Computed values

PdSnBi2 (space group Cmmm), on the lattice of PdSnSb2
functional: HSE06
calculated band gap: 0.00 eV

NiPt$_{2}$Mg (space group Cmmm, #65), under +2.25% shear between [010] and [100]
functional: PBEsol
net moment: 0.00 μB/atom

MgSnPBi (space group I2$_{1}$2$_{1}$2$_{1}$, #24)
functional: PBEsol
bulk modulus: 42 GPa

Li2InGaS3Se (space group P1)
functional: RS-DDH
calculated band gap: 3.83 eV

AgAuS2 (space group C2/m), -1% uniaxial strain along [100]
functional: HSE06+D3(BJ)
energy relative to the unstrained cell: 0.183 meV/atom
uniaxial stress, positive in tension: -0.287 GPa

Rb2AuH5 (space group I4mm)
functional: r²SCAN
mean electron mass: 0.96 m_e

RhNiMg2 (space group P4/mmm)
functional: r²SCAN
lattice constant a: 4.273 Å
lattice constant c: 3.114 Å
density: 6.140 g/cm³
mean distance to the nearest neighbour: 2.644 Å
mean distance from Mg to its 8 nearest neighbours: 2.644 Å

AuAg$_{2}$Sr (space group R3m, #160)
functional: r²SCAN
density: 8.441 g/cm³
mean distance to the nearest neighbour: 2.876 Å
lattice constant a: 4.698 Å
lattice constant c: 15.45 Å
mean distance from the Au site to its 10 nearest neighbours: 3.054 Å

CaPbSO6 (space group P312)
functional: PBEsol
volume: 12.4 Å³/atom

rhombohedral perovskite CuLaO$_{3}$, ε_[11-20] = +2.4%, uniaxial
functional: WC
calculated band gap: 0.00 eV

Al$_{2}$CaO$_{4}$ (space group P2$_{1}$/m, #11), +2.4% [100] uniaxial strain, lateral dimensions fixed
functional: r²SCAN
energy relative to the unstrained cell: 7.726 meV/atom
uniaxial stress, positive in tension: 9.778 GPa

SnAgAuBaGe (space group C2, #5)
functional: HSEsol
density of states within about 0.2 eV of the Fermi level: 0.293 states/eV per atom

SnInAlSrO$_{6}$ (space group R3, #146)
functional: HSE06
calculated smallest direct gap: 3.901 eV

TaTi$_{2}$Sb (space group P4/mmm, #123), lattice parameters set to Ti$_{2}$TaBi values
functional: PBEsol
density of states within about 0.2 eV of the Fermi level: 0.743 states/eV per atom
mean Fermi velocity: 3.294 10⁵ m/s

SiP (space group R-3m, #166)
functional: optPBE-vdW
remark: without LO-TO splitting
top optical phonon: 538 cm-1
experiment: SiP (Cmc21): highest zone-centre phonon = 554 cm⁻¹ (polarised Raman)

BiMgNa (space group F-43m, #216)
functional: r²SCAN
hole mass (harmonic mean over directions): 0.117 m_e